Computed values

compound, space group, system, functional, result, experiment
YAlGaN3 (yttrium aluminum gallium nitride), Imm2, -, DFT (r2SCAN), mean electron effective mass 0.22 m_e, -
Hg2Zn2Cd2S3Se3, P1, "P1 ordered phase, 56% dissimilar pairs", DFT (r2SCAN), formation energy -0.61 eV/atom, -
Ga2TeS, P-3m1, "P-3m1 ordered phase, 17% dissimilar pairs", MACE-MPA-0+D3(BJ) (machine-learned potential), formation energy -0.47 eV/atom, -
KTaO3 (potassium tantalum oxide), Pm-3m, "(110) biaxial strain, ε = +0.5%", hybrid DFT (HSE06), volume 12.8 Å³/atom, "unstrained KTaO3 (Pm-3m): volume 12.69 Å³/atom (298 K, diffraction)"